Simulation summary

## α-nickel molybdate
PBEsol+U results
optical permittivity ε_opt: 4.78
ionic part of the relative permittivity: 5.42
refraction index: 2.19
birefringence Δn: 0.117
below-gap reflectance: 0.139
high-frequency polarizability α_∞: 9.82 Å³ per formula unit

## LaSiBO₅ stillwellite (P3₁)
r2SCAN meta-GGA results
optical permittivity ε_opt: 3.27
ionic part of the relative permittivity: 7.63
refraction index: 1.81
birefringence Δn: 0.014
below-gap reflectance: 0.083
high-frequency polarizability α_∞: 9.49 Å³ per formula unit

## ScAlV2O6 (P1)
r2SCAN+U and HSE06 results
optical permittivity ε_opt: 4.50
ionic part of the relative permittivity: 10.3
refraction index: 2.12
birefringence Δn: 0.068
below-gap reflectance: 0.129
high-frequency polarizability α_∞: 13.0 Å³ per formula unit

## FeLi₂Br₄ (Cmmm)
r2SCAN+U and HSE06 results
optical permittivity ε_opt: 3.42
ionic part of the relative permittivity: 6.63
refraction index: 1.85
birefringence Δn: 0.079
below-gap reflectance: 0.089
high-frequency polarizability α_∞: 17.5 Å³ per formula unit

## CaYAlO4 (I4mm)
HSE06 hybrid DFT results
optical permittivity ε_opt: 3.66
refraction index: 1.91
birefringence Δn: 0.027
below-gap reflectance: 0.098
high-frequency polarizability α_∞: 8.77 Å³ per formula unit
expt.: CaYAlO4 (I4/mmm): refractive index 1.9077 (at 589 nm, middle principal value)

## tugtupite (AlBeNa₄Si₄O₁₂Cl)
HSE06 hybrid DFT results
optical permittivity ε_opt: 2.20
refraction index: 1.48
birefringence Δn: 0.003
below-gap reflectance: 0.038
high-frequency polarizability α_∞: 22.5 Å³ per formula unit
expt.: refractive index 1.495 (tugtupite, at 589 nm), size of the birefringence 0.006 (tugtupite, natural mineral)

## GdScO3 (P63/mmc)
r2SCAN and HSE06 results
optical permittivity ε_opt: 3.82
ionic part of the relative permittivity: 16.8
refraction index: 1.95
birefringence Δn: 0.009
below-gap reflectance: 0.104
high-frequency polarizability α_∞: 8.03 Å³ per formula unit
expt.: GdScO3 (Pnma): refractive index 2.17 (film, ellipsometry at 400 nm)

## ZrNb₃P₆O₂₄ (R3)
HSE06 hybrid DFT results
optical permittivity ε_opt: 3.32
refraction index: 1.82
birefringence Δn: 0.055
below-gap reflectance: 0.085
high-frequency polarizability α_∞: 51.7 Å³ per formula unit

## half-Heusler SnPdHf (F4̄3m)
HSE06 hybrid DFT results
optical permittivity ε_opt: 16.5
refraction index: 4.06
birefringence Δn: 0.000
below-gap reflectance: 0.366
high-frequency polarizability α_∞: 12.6 Å³ per formula unit

## NbSnScO₆ (P4₂nm)
r2SCAN meta-GGA results
optical permittivity ε_opt: 4.82
ionic part of the relative permittivity: 22.3
refraction index: 2.20
birefringence Δn: 0.129
below-gap reflectance: 0.140
high-frequency polarizability α_∞: 14.4 Å³ per formula unit

## NH₄AgMoS₄ (I4̄)
HSE06 hybrid DFT results
optical permittivity ε_opt: 5.21
refraction index: 2.28
birefringence Δn: 0.246
below-gap reflectance: 0.153
high-frequency polarizability α_∞: 25.1 Å³ per formula unit

## silver niobium oxide (Cmcm)
r2SCAN meta-GGA results
remark: has imaginary modes
optical permittivity ε_opt: 7.22
refraction index: 2.69
birefringence Δn: 0.016
below-gap reflectance: 0.209
high-frequency polarizability α_∞: 9.75 Å³ per formula unit
max. polar LO freq.: 760 cm-1

## behierite (tantalum borate)
r2SCAN meta-GGA results
optical permittivity ε_opt: 4.78
ionic part of the relative permittivity: 9.56
refraction index: 2.19
birefringence Δn: 0.005
below-gap reflectance: 0.139
high-frequency polarizability α_∞: 7.06 Å³ per formula unit

## Pb(AsF6)F (P-1)
r2SCAN and r2SCAN+rVV10 results
optical permittivity ε_opt: 2.61
ionic part of the relative permittivity: 14.0
refraction index: 1.62
birefringence Δn: 0.035
below-gap reflectance: 0.055
high-frequency polarizability α_∞: 9.52 Å³ per formula unit

## LaCu3S3 (P-31m)
r2SCAN meta-GGA results
optical permittivity ε_opt: 8.85
ionic part of the relative permittivity: 6.19
refraction index: 2.98
birefringence Δn: 0.188
below-gap reflectance: 0.247
high-frequency polarizability α_∞: 22.7 Å³ per formula unit

## calcium hydride iodide (P4/nmm)
r2SCAN and r2SCAN+rVV10 results
optical permittivity ε_opt: 4.19
ionic part of the relative permittivity: 3.69
refraction index: 2.05
birefringence Δn: 0.042
below-gap reflectance: 0.118
high-frequency polarizability α_∞: 8.64 Å³ per formula unit